Measurements on PdGe (Pnma) find a volume of 15.75 Å³/atom (diffraction). Calculations on MnP-type PdGe [Pnma] with r²SCAN yield a volume of 16.3 Å³ per atom.
Calculations on paraelectric antimony sulfoiodide [Pnma, orthorhombic] with DFT-LDA yield a bulk modulus of 26 GPa.
Experimentally, Li2IrO3 (C2/m) has a band gap of 0.34 eV (optical conductivity onset). Calculations on α-lithium iridate [C2/m, monoclinic] with optB86b-vdW yield a calculated band gap of 0.00 eV.
Calculations on yellow-phase cesium tin iodide [Pnma, orthorhombic] (after r2SCAN+rVV10 structural relaxation) with HISS yield a calculated least direct gap of 2.95 eV.
In the lab, Cs2MgGe3Se8 (P212121) shows a = 7.663, b = 12.724, c = 17.772 Å (293 K, diffraction, on the paper's own axes). With PBE+D3, we obtain for Cs2MgGe3Se8 [P212121] a lattice constant a of 7.659 Å, a lattice constant b of 12.551 Å and a lattice constant c of 17.765 Å.
When CsPbI3 (Pnma) is measured, the volume is 44.51 Å³/atom (295 K, diffraction). Calculations on γ-cesium lead iodide with r²SCAN yield a volume of 48.8 Å³ per atom.
Measurements on CdO (Fm-3m) find a formation enthalpy of -258.2 kJ/mol (fcc, 298 K). With PET-OMat (a learned potential that was trained on PBE), at its own relaxed structure and not DFT's, we obtain for CdO [Fm-3m] a formation energy of -1.01 eV per atom.
Experimentally, FeF2 (P42/mnm) has a C11 of 126.5 GPa (1.5 K), a C12 of 98.72 GPa (1.5 K) and a C13 of 93.04 GPa (1.5 K). Calculations on rutile FeF2 [P42/mnm] with HSE06+D3 (remark: D3 may have made this false) yield an isotropic shear modulus of 35.3 GPa, an isotropic Young's modulus of 95.6 GPa, an isotropic Poisson's ratio of 0.354, an elastic constant C11 of 126 GPa, an elastic constant C12 of 98.2 GPa and an elastic constant C13 of 91.1 GPa.
Measurements on RbCaF3 (Pm-3m) find a band gap of 10.9 eV. Calculations on rubidium calcium fluoride [Pm$\bar{3}$m, cubic] with r2SCAN+rVV10 yield a calculated least direct gap of 7.54 eV.
When BaMoO4 (I41/a) is measured, the volume is 16.67 Å³/atom (298 K, diffraction). Calculations on scheelite-type barium molybdate [I4$_{1}$/a, tetragonal] with r2SCAN, at 300 K with vibrations yield a volume of 17.0 Å³ per atom.
As measured, NdGaO3 (Pnma) has a = 5.495, b = 7.687, c = 5.418 Å (diffraction, on the paper's own axes). With PBE+D3, we obtain for NdGaO3 [Pnma] a lattice constant a of 5.570 Å, a lattice constant b of 7.754 Å and a lattice constant c of 5.442 Å.
Calculations on Ba$_{2}$ZnSi$_{2}$O$_{7}$ [C2/c, monoclinic] with r2SCANh yield a calculated band gap of 5.69 eV.
When ZnGeP2 (I-42d) is measured, the bulk modulus is 79 GPa (energy-dispersive x-ray diffraction in a diamond anvil cell). Calculations on chalcopyrite-type zinc germanium phosphide with PBEsol, under hydrostatic pressure yield a bulk modulus of 83 GPa.
Calculations on corundum-type Mg$_{4}$Ta$_{2}$O$_{9}$ [P$\bar{3}$c1, trigonal] with r2SCAN0 yield a highest phonon at Γ with LO-TO splitting of 849 cm⁻¹.
Calculations on 2-manganese tetraphosphide with r2SCAN+rVV10 yield a cohesive energy of 3.90 eV per atom.
In the lab, Ge3N4 (Fd-3m) shows a = 8.213 Å (powder, X-ray diffraction). Calculations on cubic spinel germanium nitride with BEEF-vdW yield a lattice constant a of 8.326 Å.
With DFT-LDA, we obtain for KSi2P3 [C2/c] a lattice constant a of 10.030 Å, a lattice constant b of 10.028 Å, a lattice constant c of 20.667 Å and a cell angle β of 96.94 degrees.
Experiment gives NaV2O5 (Pmmn) a = 3.611, b = 11.303, c = 4.753 Å (diffraction, on the paper's own axes). With PBE+U, we obtain for NaV$_{2}$O$_{5}$ [Pmmn, orthorhombic] a lattice constant a of 3.610 Å, a lattice constant b of 11.400 Å and a lattice constant c of 5.099 Å.
Experimentally, Nd2CuO4 (I4/mmm) has a = 3.944 Å (tetragonal). Calculations on T′-phase neodymium cuprate with DFT-LDA yield a lattice constant a of 3.882 Å and a lattice constant c of 12.095 Å.
With r2SCAN+D3, we obtain for BaV6O11 [P63/mmc] a spin moment of V of 1.36 μB.
In the lab, Fe2GeO4 (Fd-3m) shows an optical gap of 2.3 eV (spinel, single crystal, approximate, optical absorption edge). With optB88-vdW, we obtain for spinel iron orthogermanate a calculated band gap of 0.00 eV.
Measurements on UO2 (Fm-3m) find a formation enthalpy of -1130 kJ/mol (293 K). Calculations on UO2 [Fm-3m] with vdW-DF-cx yield a formation energy of -3.35 eV per atom.
Experimentally, SiC (F-43m) has a shear modulus of 168 GPa (β, single crystal, unrelaxed, resolved on {111}<110> slip system, from measured elastic constants), a Young's modulus of 440 GPa (3C), a Poisson's ratio of 0.16 (beta, ceramic, sintered, about 93% dense), a C11 of 390 GPa (cubic) and a C12 of 142 GPa (β, single crystal, 298 K). With PBE+D3, we obtain for 3C-SiC [F-43m] an isotropic shear modulus of 191 GPa, an isotropic Young's modulus of 444 GPa, an isotropic Poisson's ratio of 0.166, an elastic constant C11 of 393 GPa, an elastic constant C12 of 136 GPa and an elastic constant C13 of 136 GPa.
Experimentally, KBH4 (P42/nmc) has a volume of 12.01 Å³/atom (diffraction). With optB88-vdW, we obtain for β-potassium borohydride a volume of 11.7 Å³ per atom.
Calculations on C15 ZrV$_{2}$ with GGA-PBEsol yield a formation energy of 0.04 eV per atom.
Measurements on MnV2O4 (Fd-3m) find an ordered moment of 4.2 μB (for Mn, roughly, at 5 K, by neutron diffraction, on a powder) and an ordered moment of 1.3 μB (for V, roughly, at 5 K, by neutron diffraction, on a powder). Calculations on MnV2O4 [Fd-3m] with r2SCAN+D4 yield a spin moment of Mn of 3.86 μB and a spin moment of V of 1.51 μB.
Measurements on ZrGeO4 (I41/a) find a volume of 10.41 Å³/atom (diffraction). With rev-vdW-DF2, we obtain for zirconium germanate [I4$_{1}$/a, tetragonal] a volume of 10.6 Å³ per atom.
Calculations on LaAu$_{2}$Ge$_{2}$ [I4/mmm, tetragonal] with HSEsol yield a Debye temperature of 246 K.
In experiments on K3Nb2AsSe11 (Cc), the volume is 27.76 Å³/atom (diffraction). Calculations on K3Nb2AsSe11 [Cc] with GGA-PBEsol yield a volume of 27.1 Å³ per atom.
Calculations on LiCrGe$_{2}$O$_{6}$ [P2$_{1}$/c, monoclinic] with r2SCAN0 yield a calculated band gap of 6.23 eV.
With RPBE, we obtain for Ir3Ge7-type molybdenum antimonide a net magnetic moment of 0.00 μB per atom.
With PBE0, we obtain for CsSmCdSe$_{3}$ [Cmcm, orthorhombic] a formation energy of -1.58 eV per atom.